Simulation summary

Task: estimate the r2SCAN meta-GGA result for hexagonal ThPd$_{2}$Al$_{3}$ (P6/mmm).
Answer: formation energy -0.90 eV/atom

Q: What does r2SCAN meta-GGA give for cubic LiLu$_{2}$Ru (Fm-3m)?
A: The formation energy is -0.33 eV/atom.

Q: What does r2SCAN+rVV10 give for rhombohedral Tl$_{2}$Cd$_{3}$Br$_{8}$ (R-3m)?
A: The formation energy is -0.99 eV/atom.

Task: estimate the r2SCAN meta-GGA result for cubic Rb$_{2}$Pb$_{2}$O$_{3}$ (I2$_{1}$3).
Answer: formation energy -1.40 eV/atom

Task: estimate the r2SCAN meta-GGA result for cubic SmRu$_{2}$ (Fd-3m).
Answer: formation energy -0.21 eV/atom

Q: What does r2SCAN+rVV10 give for trigonal Cd$_{3}$I$_{2}$ (P-3m1)?
A: The formation energy is -0.22 eV/atom.

Task: estimate the r2SCAN meta-GGA result for Ba6Sb4O9 (P3m1).
Answer: formation energy -2.19 eV/atom

Task: estimate the r2SCAN meta-GGA result for hexagonal ErLuNi$_{2}$I (P6$_{3}$mc).
Answer: formation energy -0.71 eV/atom

Q: What does r2SCAN+rVV10 give for trigonal CsAu$_{3}$S$_{2}$ (P-3m1)?
A: The formation energy is -0.52 eV/atom.

Q: What does DFT (PBE) give for tetragonal RbIrGe (P4/nmm)?
A: The formation energy is -0.26 eV/atom.

Q: What does r2SCAN+rVV10 give for Ac2Th5Ni12 (P6/mmm)?
A: The formation energy is -0.32 eV/atom.

In experiments on La2Sb (I4/mmm), the formation enthalpy is -293.8 kJ/mol (300 K, direct-reaction isoperibol calorimetry).
Task: estimate the r2SCAN meta-GGA result for tetragonal La$_{2}$Sb (I4/mmm).
Answer: formation energy -1.08 eV/atom

Task: estimate the r2SCAN+rVV10 result for rhombohedral Tl$_{2}$Mg$_{2}$Te$_{3}$ (R-3m).
Answer: formation energy -0.68 eV/atom

Q: What does r2SCAN+rVV10 give for CrTiO5 (Cmc21)?
A: The formation energy is -2.41 eV/atom.

Q: What does DFT (PBE) give for cubic ZrCu$_{2}$Cd (Fm-3m)?
A: The formation energy is -0.17 eV/atom.

Q: What does rev-vdW-DF2 give for rhombohedral K$_{2}$HfI$_{6}$ (R-3)?
A: The formation energy is -1.18 eV/atom.